DFT results

Q: What does r2SCAN+rVV10 give for orthorhombic Ni2Rh2Pd in Immm?
A: The net magnetic moment is 0.72 μB per atom.

Q: What does PBEsol give for tetragonal FeCo5Al4 (110) in P4/mmm (4.0 Å thick film)?
A: The net magnetic moment is 0.65 μB per atom.

Q: What does LDA give for tetragonal Pt2Si in I4/mmm?
A: The density of states within about 0.4 eV of the Fermi level is 0.257 states/eV per atom.

Task: estimate the PBEsol result for a slab model of the (101) surface of Ru2PtAl3 (t_film ≈ 11 Å, surface ∥ parent {310}_cubic, outermost Al → Cu).
Answer: mean distance to the nearest neighbour 2.528 Å, height between the outermost atoms 10.16 Å and distance from a replaced site to the nearest atom of the rest of the film 2.497 Å

Task: estimate the r2SCAN+rVV10 result for rhombohedral Sc4PdNi2Zn in R-3m (remark: doubtful: it includes the strain energy of another functional's geometry).
Answer: formation energy -0.55 eV per atom

Q: What does r2SCAN give for Hg at the Zn position (Hg_Zn) in ZrCuSiAs-type LaZnAsO (substituted fraction x = 1/8)?
A: The substitution energy is 1.14 eV.

Q: What does r2SCAN+SOC give for hexagonal Zr4AlC3 in P6_3/mmc?
A: The density of states within about 0.4 eV of the Fermi level is 0.234 states/eV per atom.

Q: What does SOGGA give for orthorhombic In3BiS2SeTe3 in Imm2?
A: The calculated band gap is 0.00 eV.

Task: estimate the rSCAN result for triclinic CsS3 (010) in P-1 (9.1 Å thick film).
Answer: electron affinity 2.32 eV

Task: estimate the PET-MAD-S 1.6 (machine-learned potential) result for the (100) surface of CdHgS2 in Pna21 (10.8 Å film).
Answer: surface energy 0.31 J/m²

Q: What does r2SCAN give for Cd at the Ca position (Cd_Ca) (next to 3 Ca, 1 Mg and 12 Pd) in rhombohedral Ca3MgPd8 in R3m (substituted fraction x = 1/12) (remark: doubtful)?
A: The density of states within about 0.4 eV of the Fermi level is 0.552 states/eV per atom.

Q: What does r2SCAN give for a neutral missing Ag atom (v_Ag) in rhombohedral Rb5AgSb2 in R-3m (32 atoms per supercell, pure elements as reference)?
A: The formation energy is 1.12 eV.

Q: What does LDA give for wurtzite InP in P6_3mc?
A: The calculated widest gap near the Fermi level is 0.451 eV and the calculated gap between filled and empty levels is 0.451 eV.
As measured, InP (P63mc) has a band gap of 1.42 eV (nanostructure, 300 K, photoluminescence).

Q: What does PBEsol+DMFT give for a neutral missing N atom (v_N) (next to 3 Nb and 3 Zr) in trigonal ZrTiNb2N4 in P3m1 (32-atom supercell)?
A: The largest lasting moment of a d shell in the paramagnet is 0.140 μB and the largest instantaneous moment of a d shell is 1.612 μB.

Q: What does PBEsol give for monoclinic SrMgZn2Ga2 in C2/m?
A: The volume is 20.3 Å³ per atom.

Q: What does r2SCAN+rVV10 give for the (100) surface of Sc2MnGe2 in P4/mbm (6.5 Å film) (remark: not the ground state)?
A: The work function is 3.35 eV.